crystal  space group  system  functional  result  expt.
Na2In2Bi2Sb5As  Pmn2_1  -  r2SCAN  κph,a (300 K, r2SCAN BTE) 1.44 W m⁻¹ K⁻¹; BTE-calculated b-direction phonon thermal conductivity κph at 300 K in r2SCAN 0.34 W m⁻¹ K⁻¹; lattice thermal conductivity along [001] at 300 K obtained by solving the BTE with r2SCAN force constants 0.36 W m⁻¹ K⁻¹; MFP below which phonons contribute 50% of κ_lat at 300 K (r²SCAN, BTE) 12.4 nm; mean κ_lat at 300 K with no phonon–isotope scattering (r2SCAN phonon BTE) 0.72 W m⁻¹ K⁻¹; four-phonon contribution to the total scattering rate of heat-carrying phonons at 300 K (BTE, r2SCAN) 14.7 %  -
CuBe3AlO5  R3m  -  r2SCAN  energy relative to competing phases 11 meV per atom; E_coh per atom 6.00 eV atom⁻¹  -
Ba2SrMoO6  P2_1/c  -  r2SCAN+U  bulk modulus B0 112 GPa  -
Si2(CN2)N2(100) slab  Aea2  -  r2SCAN+rVV10  ionization potential 6.80 eV  -
Rb6MnInO6(100) slab  P2_1  -  r2SCAN  specific surface energy 0.41 J m-2  -
Hf2As3  P4/nmm  -  r2SCAN+rVV10, from the Fermi surface  direction-averaged plasma frequency 4.86 eV  -
Au3TaTe4  P-43m  -  r2SCAN+rVV10  atomic volume 30.1 A^3/atom  -
Ru6Au7Ge2Si3  P4/mmm  -  r2SCAN  net spin moment 0.00 μB per atom  -
AgBS2  I-42d  -  DD-RSH-CAM with spin-orbit coupling  theoretical E_gap 3.29 eV  -
Li5TaO5  C2/m  -  r2SCAN  atomic volume 9.7 A^3/atom  -
Mo2Si3As3SeS3  P-6  -  HSE06  theoretical E_gap 1.38 eV  -
Sr2HfS4  Pbam  -  r2SCAN+rVV10  calculated density 4.64 g/cm^3; E_coh per atom 5.47 eV atom⁻¹  -
Ba2CuWO6  Cmc2_1  -  r2SCAN+U  shear modulus 53.6 GPa; Young modulus 137 GPa  -
orthorhombic GeSe  -  -  HSE06 with spin-orbit coupling  theoretical E_gap 1.36 eV  band gap 1.2 eV (optical)
HgGeF6  P42/m  carriers: electrons  HSE06  smallest principal electron effective mass (HSE06) 0.43 m₀; largest principal electron effective mass (HSE06) 0.43 m₀; electron density-of-states effective mass (HSE06) 0.43 m₀; assured HSE06 electron DOS effective mass 0.43 m₀; electron complexity factor (HSE06) 1; assured HSE06 conduction-band complexity factor 1  -
Na2NiHfO4  P2/c  -  r2SCAN+U  bulk modulus B0 116 GPa  -